At the r2SCAN meta-GGA level, AgOF (space group P-1) shows a calculated band gap of 0.75 eV. At the r2SCAN meta-GGA level, orthorhombic calcium cobalt iron nitride Ca2CoFe2N3 (space group Fddd) shows a density of 4.34 g/cm³, an energy above competing phases of 104 meV/atom, a cohesive energy of 4.63 eV/atom and a states at Fermi level of 0.11 per eV per atom. At the r2SCAN meta-GGA level, MoH2F8 (space group P1) shows a volume of 13.7 Å³/atom. At the r2SCAN meta-GGA level, rhombohedral copper magnesium rhodium oxide Cu7MgRh6O14 (space group R-3) shows a density of 6.70 g/cm³, an energy above competing phases of -5 meV/atom, a cohesive energy of 4.58 eV/atom and a states at Fermi level of 0.37 per eV per atom. According to r2SCAN+rVV10, monoclinic titanium gold zinc antimonide Ti2AuZnSb3 (space group Cm) has a volume of 20.1 Å³/atom. According to r2SCAN meta-GGA, rhombohedral strontium oxide Sr5O3 (space group R-3m) has a density of 4.11 g/cm³, an energy above competing phases of 118 meV/atom, a cohesive energy of 4.30 eV/atom and a states at Fermi level of 0.31 per eV per atom. At the HSE06 hybrid DFT level, rhombohedral sodium osmium oxide NaOsO3 (space group R-3) shows a calculated least direct gap of 2.45 eV. Measurements on NaOsO3 (Pnma) find a band gap of 0.1 eV (extrapolated to 0 K, by optical conductivity). According to r2SCAN+U, tetragonal neodymium copper oxide Nd2Cu2O5 (space group P42/m) has a shear modulus of 59 GPa and a Young's modulus of 157 GPa. At the r2SCAN+U level, the (100) face of orthorhombic cesium iron oxide CsFeO2 (space group Ima2) shows a surface energy of 0.86 J/m2. According to r2SCAN meta-GGA, the (001) face of orthorhombic intermetallic MoOs8Ir (space group Amm2) has a surface energy of 3.53 J/m2. At the r2SCAN+rVV10 level, monoclinic zinc indium chromium sulfide Zn2InCrS5 (space group P21/c) (remark: the magnetic order is undecided) shows a largest atomic moment of 2.88 μB, a magnetisation of 0.19 T and a lead of parallel spins over the best other order of 0.0 meV per magnetic atom. According to r2SCAN+U, monoclinic lanthanum chromium oxide La4Cr4O11 (space group Pm) has a formation energy of -3.07 eV/atom. At the r2SCAN+rVV10 level, hexagonal copper gallium phosphide CuGaP (space group P63/mmc) shows a net magnetic moment of 0.00 μB/atom. At the HSE06 hybrid DFT level, MnV4O5 (space group C2/m) shows a largest atomic moment of 4.17 μB, a magnetisation of 0.00 T and a lead of parallel spins over the best other order of -291 meV per magnetic atom. At the r2SCAN meta-GGA level, hexagonal lanthanum silver oxide La3AgO5 (space group P63/mcm) shows a density of 7.36 g/cm³, an energy above competing phases of 279 meV/atom and a cohesive energy of 6.04 eV/atom. At the r2SCAN meta-GGA level, orthorhombic Si2B11P (space group Cmc21) shows a formation energy of -0.10 eV/atom. According to r2SCAN meta-GGA, the (11-23) surface of Y2Mn3Ni (space group R-3m) has a surface energy of 1.33 J/m2. According to r2SCAN0, orthorhombic CsPO3 (space group C2221) has a calculated least direct gap of 8.20 eV, a density of 3.68 g/cm³ and an energy above competing phases of 22 meV/atom. According to r2SCAN meta-GGA, hexagonal intermetallic La2NiGa3 (space group P6/mmm) has a density of 6.61 g/cm³, an energy above competing phases of 72 meV/atom, a cohesive energy of 4.15 eV/atom and a states at Fermi level of 0.90 per eV per atom. At the r2SCAN meta-GGA level, SrZnGa2S5 (space group P212121) shows a density of 3.71 g/cm³, an energy above competing phases of 102 meV/atom and a cohesive energy of 3.82 eV/atom. According to r2SCAN meta-GGA, orthorhombic manganese iron aluminum boride Mn2Fe2AlB4 (space group Immm) has a largest atomic moment of 2.18 μB, a magnetisation of 0.00 T, a size of the spin polarisation at Fermi level of 0.00 % and a lead of parallel spins over the best other order of -30 meV per magnetic atom. At the r2SCAN meta-GGA level, the (0001) face of rhombohedral zinc aluminum sulfide ZnAl2S4 (space group R32) shows a surface energy of 0.30 J/m2. At the r2SCAN meta-GGA level, Rb2NiSe3 (space group I4/mmm) shows a net magnetic moment of 0.00 μB/atom. According to r2SCAN meta-GGA, cubic titanium manganese germanide Ti6MnGe (space group Pm-3) has a largest atomic moment of 3.39 μB, a magnetisation of 0.00 T, a size of the spin polarisation at Fermi level of 0.00 % and a lead of parallel spins over the best other order of -17 meV per magnetic atom.